W3SnSSe7 (P3m1), -0.8% biaxial strain in the (0001) plane by GFN1-xTB (tight binding) (remark: doubtful: it relaxed to a cell whose proportions differ from the given one's by over 8%) => volume per atom 19 A^3/atom
ZnFeSe2 (P-4m2) by rev-vdW-DF2 (remark: not the ground state) => ΔHf -0.2 eV per atom
SnPtS2Se2 (P3m1), -1.2% uniaxial strain along [1-100] by r2SCAN+D3(BJ) => avg. transverse strain εT 0.396 %
SrPbNb2O6 (P4/mmm), +1% biaxial strain in the (001) plane by SevenNet-l3i5 (machine-learned potential) => energy relative to the unstrained structure 3.001 meV per atom, ⟨σ∥⟩ (tension positive) 3.432 GPa
α-Zr (P6_3/mmc) by SCAN => density of states N(E) averaged over approximately EF ± 0.2 eV 0.876 states/eV per atom
Ag3Zn3CdSn (Pmm2), -0.8% biaxial strain in the (100) plane by DFT (PBEsol) => distance from Sn to its farthest first-shell neighbor 3.336 Å, out-of-plane strain normal to (100) 1.557 %
Ni8GeSi7 (Cm), -1.6% biaxial strain in the (001) plane by DFT (r2SCAN) => unit-cell parameter a 11.03 Å, b lattice parameter 6.558 Å, c-axis length 5.248 Å, ρ_calc 6.466 g/cm^3, nearest-neighbor distance averaged over all atoms 2.267 Å, minimum distance from Ge to its nearest neighbors 2.313 Å
Ti2NbVO8 (Pmmm), +2% biaxial strain in the (100) plane, other dimensions held by SevenNet-0 (machine-learned potential) => energy relative to the unstrained structure 10.56 meV per atom, ⟨σ∥⟩ (tension positive) 7.205 GPa
Sr2Mn2ZnAs3 (I4mm) by DFT (PBEsol) (remark: not the ground state) => density of states at the Fermi energy 0.598 states/eV per atom, DOS spin polarization near EF -45.39 %, largest atomic spin magnetic moment 2.662 μB
sc As by PBE+rVV10L => volume per atom 20 A^3/atom; vs measured: As (R-3m): volume = 21.53 Å³/atom (diffraction)
AlBN2 (P3m1), -1% biaxial strain in the (0001) plane by DFT (PBEsol) => energy relative to the unstrained structure 3.220 meV per atom, ⟨σ∥⟩ (tension positive) -6.162 GPa
Zn4TeSSe2 (P3m1), -2% biaxial strain in the (0001) plane by Stillinger-Weber (force field) => energy relative to the unstrained structure 10.64 meV per atom, ⟨σ∥⟩ (tension positive) -3.676 GPa